With PBE, we obtain for NiCl (Fm$\bar{3}$m, cubic) a DOS within ~0.2 eV of E$_{F}$ of 0.809 states/eV per atom, an average electron speed at the Fermi level of 2.939 10⁵ m/s, a near-E$_{F}$ spin polarization of -99.48 % and a maximum local spin moment of 0.900 μ_B.
With PBEsol, we obtain for NbTaW$_{2}$ (P4/mmm, tetragonal) a DOS within ~0.2 eV of E$_{F}$ of 0.645 states/eV per atom, an average electron speed at the Fermi level of 7.066 10⁵ m/s, an isotropic shear modulus μ (Hill approximation) of 83.94 GPa, an E$_{Hill}$ of 227.1 GPa, an elastic modulus C$_{11}$ of 365.5 GPa and an elastic modulus C$_{12}$ of 219.2 GPa.
With r2SCAN, we obtain for Hf$_{2}$Pd (I4/mmm, tetragonal) (+1% biaxial strain in the (001) plane, other dimensions held) a DOS within ~0.2 eV of E$_{F}$ of 0.597 states/eV per atom, an average electron speed at the Fermi level of 4.894 10⁵ m/s, an isotropically averaged Drude plasma energy of 4.702 eV, a free-carrier plasma energy in the ab plane of 4.790 eV, a Drude ħω_p (c-axis component) of 4.523 eV and a direction-averaged resistivity scaling figure of merit (ρ$_{0λ}$) of 12.31 10⁻¹⁶ Ω m².
With WC, we obtain for WTaCSi (P3m1) a DOS within ~0.2 eV of E$_{F}$ of 0.600 states/eV per atom and an average electron speed at the Fermi level of 3.272 10⁵ m/s.
Calculations on hexagonal close-packed Ti (+3% biaxial strain in the (0001) plane, other dimensions held) with revPBE yield a DOS within ~0.2 eV of E$_{F}$ of 1.101 states/eV per atom and an average electron speed at the Fermi level of 2.714 10⁵ m/s.
With PBE, we obtain for TaCo$_{2}$Al (P4/mmm, tetragonal) a DOS within ~0.2 eV of E$_{F}$ of 0.689 states/eV per atom and an average electron speed at the Fermi level of 3.831 10⁵ m/s.
With PBE+SOC, we obtain for WC-type ZrTe (remark: doubtful) a DOS within ~0.2 eV of E$_{F}$ of 0.138 states/eV per atom.
Calculations on Heusler TiRu$_{2}$Al (Fm$\bar{3}$m, cubic) (on the lattice of WRu2Al) with PBE yield a DOS within ~0.2 eV of E$_{F}$ of 0.925 states/eV per atom and an average electron speed at the Fermi level of 3.232 10⁵ m/s.
Calculations on hexagonal TaB$_{2}$ with r2SCAN yield a DOS within ~0.2 eV of E$_{F}$ of 0.318 states/eV per atom, an average electron speed at the Fermi level of 9.124 10⁵ m/s, an isotropic shear modulus μ (Hill approximation) of 208.5 GPa, an E$_{Hill}$ of 512.8 GPa, an elastic modulus C$_{11}$ of 622.8 GPa and an elastic modulus C$_{12}$ of 149.7 GPa. As measured, it has a shear modulus of 228 GPa (powder) and a Young's modulus of 551 GPa.
With PW91, we obtain for AlVC$_{2}$ (R$\bar{3}$m, rhombohedral) a DOS within ~0.2 eV of E$_{F}$ of 0.250 states/eV per atom and an average electron speed at the Fermi level of 5.243 10⁵ m/s.
With AM05+SOC, we obtain for Pt (Fm-3m) (+4.5% uniaxial strain along [110]) a DOS within ~0.2 eV of E$_{F}$ of 1.510 states/eV per atom, an average electron speed at the Fermi level of 4.257 10⁵ m/s, a strain energy per atom of 10.83 meV/atom and a σ$_{uniaxial}$ (tensile > 0) of 4.264 GPa.
Calculations on LaGe2 (P6/mmm) with LDA yield a DOS within ~0.2 eV of E$_{F}$ of 0.701 states/eV per atom and an average electron speed at the Fermi level of 5.388 10⁵ m/s.
With r2SCAN, we obtain for beta-brass (CuZn) (+2% biaxial strain in the (111) plane, other dimensions held) a DOS within ~0.2 eV of E$_{F}$ of 0.238 states/eV per atom, an average electron speed at the Fermi level of 13.36 10⁵ m/s, an isotropically averaged Drude plasma energy of 9.828 eV, a free-carrier plasma energy in the ab plane of 9.815 eV, a Drude ħω_p (c-axis component) of 9.854 eV and a direction-averaged resistivity scaling figure of merit (ρ$_{0λ}$) of 7.176 10⁻¹⁶ Ω m².
With revPBE, we obtain for CrB-type LaGa a DOS within ~0.2 eV of E$_{F}$ of 0.895 states/eV per atom and an average electron speed at the Fermi level of 2.323 10⁵ m/s.
Calculations on tetragonal Cu$_{3}$AsS$_{4}$ with optB88-vdW (remark: doubtful) yield a DOS within ~0.2 eV of E$_{F}$ of 0.172 states/eV per atom.
With PBE, we obtain for 3R-CaSi2 (R-3m) (+2.4% uniaxial strain along [11-20]) a DOS within ~0.2 eV of E$_{F}$ of 0.232 states/eV per atom, an average electron speed at the Fermi level of 4.196 10⁵ m/s, an isotropically averaged Drude plasma energy of 2.466 eV and a direction-averaged resistivity scaling figure of merit (ρ$_{0λ}$) of 41.16 10⁻¹⁶ Ω m².
With optB88-vdW, we obtain for Cu3Au-type Pt$_{3}$Sn (at 12 GPa) a DOS within ~0.2 eV of E$_{F}$ of 0.313 states/eV per atom and an average electron speed at the Fermi level of 3.100 10⁵ m/s.
Calculations on ScZn (Fd$\bar{3}$m, cubic) (on the lattice of LiZn) with PBEsol yield a DOS within ~0.2 eV of E$_{F}$ of 1.759 states/eV per atom, an average electron speed at the Fermi level of 1.976 10⁵ m/s, an isotropically averaged Drude plasma energy of 4.608 eV and a direction-averaged resistivity scaling figure of merit (ρ$_{0λ}$) of 6.139 10⁻¹⁶ Ω m².
Calculations on Nb2MoCN2 (P3m1) with PBEsol yield a DOS within ~0.2 eV of E$_{F}$ of 0.234 states/eV per atom, an isotropic shear modulus μ (Hill approximation) of 222.7 GPa, an E$_{Hill}$ of 549.5 GPa, an elastic modulus C$_{11}$ of 596.4 GPa, an elastic modulus C$_{12}$ of 235.0 GPa and an elastic modulus C$_{13}$ of 158.9 GPa.
Calculations on zinc-blende SnGe (+3% biaxial strain in the (001) plane) with r2SCAN yield a DOS within ~0.2 eV of E$_{F}$ of 0.029 states/eV per atom, a strain energy per atom of 13.75 meV/atom and a direction-averaged in-plane stress σ$_{ip}$ (positive for tension) of 2.527 GPa.
Calculations on MoTaCN (P4/mmm, tetragonal) with PBE yield a DOS within ~0.2 eV of E$_{F}$ of 0.545 states/eV per atom and an average electron speed at the Fermi level of 6.295 10⁵ m/s.
With PBEsol, we obtain for rock-salt TiC (Fm-3m) (at 12 GPa) a DOS within ~0.2 eV of E$_{F}$ of 0.145 states/eV per atom, an isotropic shear modulus μ (Hill approximation) of 208.7 GPa, an E$_{Hill}$ of 513.1 GPa, an elastic modulus C$_{11}$ of 662.7 GPa, an elastic modulus C$_{12}$ of 142.2 GPa and an elastic modulus C$_{44}$ of 180.0 GPa. As measured, TiC (Fm-3m) at ambient pressure has a shear modulus of 183 GPa (polycrystal, 298 K), a C12 of 113 GPa and a C44 of 175 GPa. As measured, TiC (cubic, Fm-3m) at ambient pressure has a C11 of 500 GPa (single crystal, 298 K). As measured, TiC (fcc, Fm-3m) at ambient pressure has a Young's modulus of 470 GPa.
Calculations on γ-CuTi-type ZrAg with SCAN yield a DOS within ~0.2 eV of E$_{F}$ of 0.522 states/eV per atom and an average electron speed at the Fermi level of 5.236 10⁵ m/s.
Calculations on Hf$_{2}$CP (R3m, rhombohedral) with AM05 yield a DOS within ~0.2 eV of E$_{F}$ of 0.487 states/eV per atom and an average electron speed at the Fermi level of 3.950 10⁵ m/s.